At the DFT-PBEsol level, V₃Sb₂ (#166) shows a volume of 17 Å³ per atom. At the DFT-PBEsol level, Pt₅W (#123) shows an E_form of -0.2 eV per atom. According to evGW0@r2SCAN, Zn₄P₆N₁₂S (#217) has a computed min. direct gap of 6.333 eV. At the DFT (LDA) level, Co₃FeSi₂ (#12) (under an applied pressure of 10 GPa) shows a DOS within ~0.2 eV of EF of 0.997 states/eV per atom, a spin polarisation of the electronic states near the Fermi level of -40.37 % and a largest local magnetic moment (spin contribution) of 2.042 μB. At the rigid-ion Morse (force field) level, Sn₂Ba₃O₇ (#65) ((100) plane strained biaxially by -2.4%) (remark: doubtful: it relaxed to a cell whose proportions differ from the given one's by over 8%) shows a volume of 15 Å³ per atom. At the DFT (r2SCAN) level, BaFeCoP2 (I-4m2) shows a DOS within ~0.4 eV of EF of 0.464 states/eV per atom. According to DFT (r2SCAN), Y₂SiMoO₈ (#82) has an E_form of -3.2 eV per atom. According to WC, MoIr2 (P6/mmm) (on the lattice of MoNi2) (remark: doubtful) has a ⟨vF⟩ of 6.726 10⁵ m/s. At the DFT-PBEsol level, Al₇Ru₂Pt₅ (#65) shows a DOS within ~0.4 eV of EF of 0.339 states/eV per atom. According to DFT (r2SCAN), Ga₂Rh₂U (#69) has a DOS within ~0.4 eV of EF of 0.650 states/eV per atom and a largest local magnetic moment (spin contribution) of 2.493 μB. According to rMS-RPBEl, NiMnCoFe₃ (#99) has a computed Eg of 0.0 eV. At the DFT-PBEsol level, Pd₇Pt₃Fe₂ (#12) (shear strain of +5.4% between the [010] and [100] directions) shows a net spin moment of 0.8 Bohr magnetons per atom. According to PET-OMAD-S (machine-learned potential), Ag2Te (Cmcm) has a bulk modulus of 27 GPa. As measured, Ag2Te (monoclinic beta-Ag2Te, P21/c) has a bulk modulus of 66.48 GPa (powder, 300 K, high-pressure XRD). At the DFT-PBEsol level, Zn₅Ag (#65) (remark: without LO-TO splitting) shows a highest optical phonon frequency at Γ of 187 cm⁻¹. According to DFT-PBEsol, Ni₃Ti (#225) has a volume of 11 Å³ per atom. In the lab, Ni3Ti (P63/mmc) shows a volume of 11.67 Å³/atom (diffraction). According to DFT-PBEsol, PbSnS3 (Cmcm) has an average electron effective mass of 0.79 m_e. According to optPBE-vdW, Cr₂La₂C₃ (#12) (at the lattice parameters of La₂Mo₂C₃) has a DOS within ~0.2 eV of EF of 0.892 states/eV per atom. At the PET-OMat-S (machine-learned potential) level, InPd₂Pt (#123) shows a frequency of the lowest Γ-point optical mode (negative values denote imaginary frequencies) of 106.2 cm⁻¹. According to HISS, Sc₂AgLiSe₄ (#82) has a bulk modulus of 40 GPa. According to HSE06+D3, krypton (#194) has a cell parameter a of 4.285 Å, a c-axis length of 6.994 Å, a volumetric mass density of 2.502 g/cm3, an average nearest-neighbour interatomic distance of 4.284 Å and a d_min(Kr–any atom) of 4.284 Å. When Kr (P63/mmc) is measured, a = 4 Å (film, 26 K). When Kr (fcc, Fm-3m) is measured, the density is 3 g/cm³ (85 K, X-ray). At the DFT (r2SCAN) level, MnFeHfSi2 (I-4m2) shows a net spin moment of 1.0 Bohr magnetons per atom. At the HSE06+D3(BJ) level, InBiS₃ (#36) (remark: doubtful: it includes the strain energy of another functional's geometry) shows an E_form of -0.6 eV per atom. According to DFT (r2SCAN), CrTiWC₃ (#187) (P6̄m2 site ordering, fraction of unlike pairs = 14%) has a volume of 10 Å³ per atom. At the HSE06+D3(BJ) level, Pt₂Zr₂Se₅Te₃ (#156) (+2.4% biaxial strain in (0001), no Poisson relaxation) shows a DOS within ~0.4 eV of EF of 0.231 states/eV per atom.